DFT results

Q: What does PBEsol give for the (111) surface of Mn8N [Fm-3m] (12.4 Å film) (remark: doubtful)?
A: The surface energy per unit area is 3.17 J/m².

Task: estimate the PBEsol result for the Cs₂CuAuCl₂Br₄ (100) surface [I4/mmm, #139] (14.9 Å thin film).
Answer: calculated minimum vertical band gap 0.815 eV

Task: estimate the PBEsol result for the La₂NiCuGe₂ (112̄0) surface [P6̄m2, #187] (6.2 Å thin film).
Answer: surface energy per unit area 1.41 J/m²

Task: estimate the r2SCAN result for Zn on the Pt site (site 2 of 2) in D024 TiPt₃ (1 out of 24).
Answer: DOS within ~0.4 eV of E_F 0.539 states/eV per atom

Q: What does r2SCAN give for Co₂Hf₃Ge₄ [C2/m, #12] (remark: doubtful: a missing or small moment may come from starting with too little spin, or none)?
A: The DOS within ~0.4 eV of E_F is 0.531 states/eV per atom.

Task: estimate the MS0 result for the DyHg (110) surface [Pm3̄m, #221] (5.2 Å thin film) (remark: doubtful: the cells may be in different spin or electronic states, so their differences needn't come from the stated change).
Answer: net spin moment 2.36 Bohr magnetons per atom

Q: What does HLE17 give for Pt on the Ag site in Mg₂AgGaSe₄ [I4̄2m, #121] (1 out of 8)?
A: The net magnetic moment of the simulation cell (spin only) is 0.996 μB and the largest on-site spin moment is 0.558 μB.

Task: estimate the r2SCAN result for Ga on the B site (site 1 of 3) in BaYB₁₂ [P4/mmm, #123] (1 out of 24).
Answer: a 4.201 angstrom, lattice parameter c 8.635 angstrom, mean dopant-site bond length (CN = 5) 2.043 angstrom and change in average atomic volume 4.899 %

Q: What does r2SCAN+D3(BJ) give for Ge₄Te₃SSe₄ [P1, #1]?
A: The electron effective mass m* is 0.68 m_0.

Task: estimate the r2SCAN+D3(BJ)-ATM result for the SnTaO₃ (100) surface [C2, #5] (5.2 Å thin film).
Answer: IP 5.74 eV

Q: What does HSE06 give for neutral H in an interstitial position in Ba₂CuZnO₄ [P4/mmm, #123] (32-atom cell, μ_i = μ_i(pure element)) (remark: doubtful: it includes the strain energy of another functional's geometry)?
A: The E_form is 0.56 eV.

Task: estimate the PET-OMat-S (machine-learned potential) result for B₂PSb [R3m, #160].
Answer: average volume per atom 15.0 A^3/atom

Q: What does DD-r2SCANH give for a neutral Al vacancy (site 1 of 2) in GaAl3Sb4 [Pmm2] (32-atom cell) (remark: doubtful: the moment doesn't fit the electron count, so bands are partly filled on this k-mesh)?
A: The calculated maximum gap around the Fermi energy is 0.753 eV, the calculated HOMO-LUMO gap is 0.000 eV, the net magnetic moment of the simulation cell (spin only) is 0.750 μB and the largest on-site spin moment is 0.236 μB.

Task: estimate the r2SCAN+SOC result for Ge substituting for Si in MgRuRhSi [F-43m] (1 in 8).
Answer: DOS within ~0.4 eV of E_F 0.336 states/eV per atom

Task: estimate the PET-MAD-S 1.6 (machine-learned potential) result for BaMg2 [P63/mmc].
Answer: average volume per atom 34.6 A^3/atom
As measured, it has a volume of 34.04 Å³/atom (293 K, diffraction).

Task: estimate the r2SCAN+D3(BJ) result for Cd on the Ni site in O1-NiO₂ (doped with 5.56% cadmium).
Answer: a 2.802 angstrom, lattice parameter c 4.382 angstrom, mean dopant-site bond length (CN = 6) 2.093 angstrom and change in average atomic volume 1.800 %

Task: estimate the HSE06 result for a neutral missing Zn atom (site 5 of 5) in CdZn₇Se₂Te₆ [Pmm2, #25] (32-atom cell, μ_i = μ_i(pure element)) (remark: doubtful: it includes the strain energy of another functional's geometry).
Answer: E_form 3.41 eV

Task: estimate the r2SCAN result for the Ti₅Te₄ (110) surface [I4/m, #87] (14.3 Å thin film).
Answer: DOS within ~0.2 eV of E_F 0.743 states/eV per atom

Task: estimate the rVV10 result for a neutral missing Al atom in AlSCl [P2₁/m, #11] (simulation box of 48 atoms).
Answer: net magnetic moment of the simulation cell (spin only) 1 μB and largest on-site spin moment 0.323 μB

Task: estimate the LDA result for the (010) surface of NaSO2Br [P21/m] (8.2 Å film).
Answer: electron affinity 5.27 eV

Q: What does HSE06 give for Pb₂CoWO₆ [C2/m, #12] (remark: not the ground state)?
A: The calculated maximum gap around the Fermi energy is 2.491 eV, the calculated HOMO-LUMO gap is 2.491 eV and the largest on-site spin moment is 2.716 μB.

Q: What does GAM give for a neutral Sn vacancy in Cd5Sn3Se8 [R-3m] (32-atom cell)?
A: The DOS within ~0.4 eV of E_F is 0.220 states/eV per atom.

Task: estimate the HSE06 result for a sheet of Pd2GeO6.
Answer: IP 9.30 eV

Task: estimate the HSE06 result for the RbO₄Br (100) surface [Pnma, #62] (9.4 Å thin film).
Answer: calculated E_g 5.81 eV